DFT results

DFT-r2SCAN predicts that TiPt (P4/nmm) has an E_form of -0.9 eV atom⁻¹.
MACE-MPA-0 (machine-learned potential) predicts that Ga2SbPAs2 (P3m1, No. 156) has an E_form of -0.2 eV atom⁻¹.
DFT-PBEsol predicts that ScYAl2O6 (P-3m1) has an E_form of -3.4 eV atom⁻¹.
r2SCAN+rVV10 predicts that a nanosheet of Nb2S2SeTe (remark: doubtful: it includes the strain energy of another functional's geometry) has an E_form of -0.9 eV atom⁻¹.
r2SCAN+D3(BJ)-ATM gives V2W3O12 (Pbcn) an E_form of -2.4 eV atom⁻¹.
DFT-r2SCAN gives NiAuPd3In (P-6m2, No. 187) an E_form of -0.2 eV atom⁻¹.
DFT-r2SCAN predicts that Ga2AlSb2As (C2221, No. 20) has an E_form of -0.3 eV atom⁻¹.
DFT-r2SCAN predicts that Nb10Pb7 (P-31m, No. 162) has an E_form of 0.2 eV atom⁻¹.
r2SCAN+D4 predicts that Ga2InPAs2 (P3m1, No. 156) (remark: doubtful: it includes the strain energy of another functional's geometry) has an E_form of -0.4 eV atom⁻¹.
DFT-PBEsol gives Ca2Pd2TeSeO12 (C2, No. 5) an E_form of -1.4 eV atom⁻¹.
RPA@r2SCAN predicts that Nb2CSe2 (R-3m) has an E_form of -0.9 eV atom⁻¹.
DFT-r2SCAN gives Sr5BiPO2 (Cm, No. 8) (remark: doubtful: two programs disagree under PBEsol) an E_form of -1.9 eV atom⁻¹.
DFT-HSE06 predicts that CoSnF6 (R-3, No. 148) (remark: doubtful: it includes the strain energy of another functional's geometry) has an E_form of -2.6 eV atom⁻¹.
MACE-MPA-0 (machine-learned potential) predicts that Pd12CuSn3 (P4/mmm) has an E_form of -0.4 eV atom⁻¹.
MS1 gives Co2CuNi2Al5 (Amm2) (remark: doubtful: it includes the strain energy of another functional's geometry) an E_form of -0.6 eV atom⁻¹.
DFT-PBEsol predicts that Zr3In2S6 (C2/m, No. 12) has an E_form of -1.3 eV atom⁻¹.
DFT (LDA) predicts that Ba2Ti13O22 (Cmce, No. 64) (remark: doubtful: it includes the strain energy of another functional's geometry) has an E_form of -3.4 eV atom⁻¹.
DFT-PBEsol predicts that Ti3Co4 (I4/mmm, No. 139) has an E_form of -0.2 eV atom⁻¹.
DFT-r2SCAN gives Ba2BiInS5 (Cmc21, No. 36) an E_form of -1.5 eV atom⁻¹.
r2SCAN+D3(BJ) predicts that Hf2ZrS4Te2 (P3m1, No. 156) has an E_form of -1.6 eV atom⁻¹.
DFT-PBEsol predicts that Rb3NbSe3Te (Cmc21) (Cm order with 40% unlike pairs) has an E_form of -1.0 eV atom⁻¹.
DFT-r2SCAN predicts that HfTiAg (I4mm, No. 107) has an E_form of -0.1 eV atom⁻¹.
DFT-HSE06 predicts that Y4GaAlN6 (C2/m) has an E_form of -1.3 eV atom⁻¹.
rev-vdW-DF2 gives antimony triselenide (Sb2Se3) (P-3m1, No. 164) an E_form of -0.3 eV atom⁻¹. Experiment gives Sb2Se3 (Pnma) a formation enthalpy of -127.9 kJ/mol, or -0.2651 eV/atom (powder, 298.15 K, direct-synthesis block calorimetry).